[r2SCAN] Pr-Pd-Zn compound PrPd4Zn2 in I4/mmm, no. 139: density = 9.73 g/cm³, energy above competing phases = 70 meV/atom, states at Fermi level = 0.40 per eV per atom
[r2SCAN] CaReF6 (calcium rhenium fluoride) in Fm-3m, no. 225: largest atomic moment = 1.48 μB, magnetisation = 0.00 T, lead of parallel spins over the best other order = -2 meV per magnetic atom
[HSE06] TlCu3S2 in R-3m: calculated band gap = 1.34 eV
[r2SCAN] Li4Fe6O11 (lithium iron oxide) in P2_1, no. 4: formation energy = -1.84 eV/atom
[r²SCAN+U] Ca7Fe2O10 (calcium iron oxide) in P-1, no. 2: volume = 13.8 Å³/atom
[r2SCAN] Cs13Fe2O5 (cesium iron oxide) in P2, no. 3: largest atomic moment = 3.14 μB, magnetisation = 0.00 T, size of the spin polarisation at Fermi level = 2 %, lead of parallel spins over the best other order = -104 meV per magnetic atom
[PBE] V2MnBC2 in Cmcm, no. 63, no spin: density = 6.11 g/cm³, cohesive energy = 6.59 eV/atom, states at Fermi level = 0.73 per eV per atom
[HSE06] Sr-Ca-Sn compound Sr5CaSn3 in Imm2, no. 44: calculated least direct gap = 0.92 eV
[HSE06] CdSO4 in P6_222, no. 180: calculated least direct gap = 5.43 eV
[PBE] ScTiTaB6 (scandium titanium tantalum boride) in P-6m2, no. 187: bulk modulus = 251 GPa
[r²SCAN+rVV10] Dy-Ti-Bi compound Dy3TiBi5 in Pnma, no. 62 (remark: 4f moments left out): net magnetic moment = 0.00 μB/atom
[r²SCAN+rVV10] RbLuO2 (rubidium lutetium oxide) in R-3m, no. 166: volume = 16.0 Å³/atom; vs lab value: volume 15.98 Å³/atom (diffraction)
[r²SCAN+U] Na2CoF6 (sodium cobalt fluoride) in P2_1/c, no. 14: density = 3.16 g/cm³, energy above competing phases = -67 meV/atom
[HSE06] Tl3VO4 (thallium vanadium oxide) in Imm2, no. 44: calculated band gap = 3.15 eV
[r²SCAN+U] MnMo2O6 (manganese molybdenum oxide) in P4_2/mnm, no. 136: density = 5.54 g/cm³, energy above competing phases = 31 meV/atom, states at Fermi level = 0.05 per eV per atom
[r2SCAN] CaMn2As2 (calcium manganese arsenide) in P-3m1, no. 164: density = 4.62 g/cm³, cohesive energy = 3.77 eV/atom